Computed values

Q: What does GGA-PBEsol give for rhombohedral ordered Sn0.2Si0.8C (R3m, #160) (-2.4% uniaxial strain along [1-100])?
A: The unit-cell edge length c is 39.25 Å, the calculated density is 4.308 g/cm3, the average nearest-neighbor distance is 1.895 Å, the shortest Sn–X distance (X in the first shell) is 2.045 Å, the first-shell Sn bond distance (max.) is 2.189 Å and the mean transverse strain ε_trans is 0.420 %.

Q: What does GGA-PBE give for Pb2ZrTiO6 (P4mm) (remark: doubtful)?
A: The unit-cell edge length c is 8.911 Å.

Q: What does GGA-PBEsol give for tetragonal NaTi2CAs (P4mm, #99) (-2.4% uniaxial strain along [100])?
A: The unit-cell edge length c is 5.887 Å, the calculated density is 3.610 g/cm3, the average nearest-neighbor distance is 2.244 Å, the shortest C–X distance (X in the first shell) is 2.048 Å, the first-shell C bond distance (max.) is 2.094 Å and the mean transverse strain ε_trans is 0.918 %.

Task: estimate the GGA-PBEsol result for Co4GeSi3 (R3) (-2% biaxial strain in the (10-10) plane).
Answer: unit-cell edge length c 7.558 Å, calculated density 7.663 g/cm3, average nearest-neighbor distance 2.288 Å, shortest Ge–X distance (X in the first shell) 2.310 Å, first-shell Ge bond distance (max.) 2.776 Å and out-of-plane strain ε⊥ for the (10-10) orientation 1.678 %

Task: estimate the GGA-PBE result for trigonal ordered Ge0.5Si0.5O2 (P-3m1, #164) (at 2 GPa) (remark: doubtful).
Answer: unit-cell edge length c 9.022 Å and average nearest-neighbor distance 1.664 Å

Task: estimate the GGA-PBEsol result for trigonal Ge3C (P3m1, #156) (+2.4% biaxial strain in the (10-10) plane).
Answer: unit-cell edge length c 12.36 Å, calculated density 5.455 g/cm3, average nearest-neighbor distance 2.155 Å, shortest C–X distance (X in the first shell) 2.007 Å, first-shell C bond distance (max.) 2.195 Å and out-of-plane strain ε⊥ for the (10-10) orientation -1.681 %

Task: estimate the r²SCAN result for rhombohedral Ge13Si (R3m, #160) (+1.5% biaxial strain in the (10-10) plane).
Answer: unit-cell edge length c 69.56 Å, calculated density 4.983 g/cm3, average nearest-neighbor distance 2.452 Å, shortest Si–X distance (X in the first shell) 2.428 Å, first-shell Si bond distance (max.) 2.455 Å and out-of-plane strain ε⊥ for the (10-10) orientation -0.606 %

Task: estimate the GGA-PBEsol result for trigonal TaVCN (P3m1, #156) (+3% biaxial strain in the (10-10) plane).
Answer: unit-cell edge length c 5.652 Å, calculated density 10.37 g/cm3, average nearest-neighbor distance 2.136 Å, shortest N–X distance (X in the first shell) 2.123 Å, first-shell N bond distance (max.) 2.244 Å and out-of-plane strain ε⊥ for the (10-10) orientation -1.724 %

Task: estimate the GGA-PBEsol result for ScVAlC (P-6m2) (-1% uniaxial strain along [11-20]).
Answer: unit-cell edge length c 13.98 Å, calculated density 4.051 g/cm3, average nearest-neighbor distance 2.279 Å, shortest V–X distance (X in the first shell) 2.018 Å, first-shell V bond distance (max.) 2.031 Å and mean transverse strain ε_trans 0.225 %

Q: What does GGA-PBEsol give for tetragonal VFe2Co (P4/mmm, #123) (+1.5% uniaxial strain along [100]) (remark: doubtful)?
A: The unit-cell edge length c is 5.413 Å, the calculated density is 8.219 g/cm3, the average nearest-neighbor distance is 2.442 Å, the shortest Co–X distance (X in the first shell) is 2.444 Å, the first-shell Co bond distance (max.) is 2.906 Å and the mean transverse strain ε_trans is -0.538 %.

Task: estimate the GGA-PBE result for LaNiBN (P4/nmm) (+1.5% biaxial strain in the (100) plane).
Answer: unit-cell edge length c 7.609 Å, calculated density 6.942 g/cm3, average nearest-neighbor distance 1.907 Å, shortest La–X distance (X in the first shell) 2.574 Å, first-shell La bond distance (max.) 3.118 Å and out-of-plane strain ε⊥ for the (100) orientation -1.528 %
In experiments on unstrained LaNiBN (P4/nmm), c = 7.64 Å.

Q: What does r²SCAN give for V5CN4 (R-3m) (-1% biaxial strain in the (11-20) plane)?
A: The unit-cell edge length c is 35.25 Å, the calculated density is 6.250 g/cm3, the average nearest-neighbor distance is 2.022 Å, the shortest N–X distance (X in the first shell) is 2.023 Å, the first-shell N bond distance (max.) is 2.109 Å and the out-of-plane strain ε⊥ for the (11-20) orientation is 0.739 %.

Q: What does rev-vdW-DF2 give for rhombohedral SnSb2Te4 (R-3m, #166) (-1.2% uniaxial strain along [11-20])?
A: The unit-cell edge length c is 41.73 Å, the calculated density is 6.369 g/cm3, the average nearest-neighbor distance is 3.076 Å, the shortest Te–X distance (X in the first shell) is 3.021 Å, the first-shell Te bond distance (max.) is 3.199 Å and the mean transverse strain ε_trans is 0.363 %.
Measurements on unstrained SnSb2Te4 (trigonal, R-3m) find a = 4.296, c = 41.546 Å (XRD) and a density of 6.493 g/cm³ (calculated from lattice parameters).

Task: estimate the GGA-PBEsol result for beta-quartz silicon(IV) oxide (+3% biaxial strain in the (10-10) plane).
Answer: unit-cell edge length c 5.733 Å, calculated density 2.336 g/cm3, average nearest-neighbor distance 1.628 Å, shortest O–X distance (X in the first shell) 1.625 Å, first-shell O bond distance (max.) 1.637 Å and out-of-plane strain ε⊥ for the (10-10) orientation -3.134 %
Experiment gives unstrained SiO2 (β-quartz, P6222) a = 5.01, c = 5.47 Å and a density of 2.53 g/cm³ (high-temperature form).

Q: What does GGA-PBEsol give for rhombohedral MgGeTi2O6 (R3, #146) (-3% biaxial strain in the (11-20) plane)?
A: The unit-cell edge length c is 13.79 Å, the calculated density is 4.552 g/cm3, the average nearest-neighbor distance is 1.908 Å, the shortest O–X distance (X in the first shell) is 1.836 Å, the first-shell O bond distance (max.) is 2.425 Å and the out-of-plane strain ε⊥ for the (11-20) orientation is 2.958 %.

Task: estimate the GGA-PBEsol result for tetragonal AuPb2 (I4/mcm, #140) (remark: doubtful).
Answer: unit-cell edge length c 5.637 Å
In the lab, it shows a = 7.31, c = 5.644 Å (Fe2B type).

Task: estimate the GGA-PBEsol result for macedonite (lead(II) titanate) (+3% biaxial strain in the (001) plane) (remark: doubtful).
Answer: unit-cell edge length c 3.972 Å, calculated density 7.953 g/cm3 and out-of-plane strain ε⊥ for the (001) orientation -5.222 %
In the lab, unstrained PbTiO3 (P4mm) shows a density of 7.9 g/cm³ (single crystal). In the lab, unstrained PbTiO3 (tetragonal, P4mm) shows a = 3.902, c = 4.147 Å.

Task: estimate the GGA-PBE result for trigonal LaLuAl2O6 (P-3m1, #164) (remark: doubtful).
Answer: unit-cell edge length c 11.43 Å and average distance from the Lu site to its 6 nearest neighbors 2.256 Å

Task: estimate the DFT-LDA result for tetragonal WO2Cl (P4/mmm, #123) (-0.8% biaxial strain in the (001) plane) (remark: doubtful: the k-mesh, or the interpolation on it, may be too coarse).
Answer: unit-cell edge length c 4.779 Å, shortest Cl–X distance (X in the first shell) 2.390 Å, first-shell Cl bond distance (max.) 2.390 Å and out-of-plane strain ε⊥ for the (001) orientation 0.228 %

Task: estimate the GGA-PBE result for rhombohedral VMo2TaC4 (R3m, #160) (-3% biaxial strain in the (10-10) plane).
Answer: unit-cell edge length c 29.04 Å, calculated density 9.852 g/cm3, average nearest-neighbor distance 2.118 Å, shortest C–X distance (X in the first shell) 2.055 Å, first-shell C bond distance (max.) 2.231 Å and out-of-plane strain ε⊥ for the (10-10) orientation 2.441 %

Q: What does rev-vdW-DF2 give for rhombohedral PbTiCl6 (R3, #146) (+3% biaxial strain in the (0001) plane) (remark: doubtful)?
A: The unit-cell edge length c is 16.19 Å.

Q: What does GGA-PBEsol give for tetragonal CuAsTe2 (P-4m2, #115) (remark: doubtful)?
A: The unit-cell edge length c is 5.158 Å.

Task: estimate the r²SCAN result for rhombohedral H3Cu2O3Cl (R-3m, #166) (+0.8% biaxial strain in the (10-10) plane).
Answer: unit-cell edge length c 13.86 Å and average nearest-neighbor distance 1.331 Å
In experiments on unstrained H3Cu2O3Cl (R-3m), a = 6.827, c = 14.041 Å (diffraction).

Task: estimate the GGA-PBEsol result for tetragonal CoCuAl2 (P4/mmm, #123).
Answer: unit-cell edge length c 5.956 Å, calculated density 6.034 g/cm3 and average nearest-neighbor distance 2.482 Å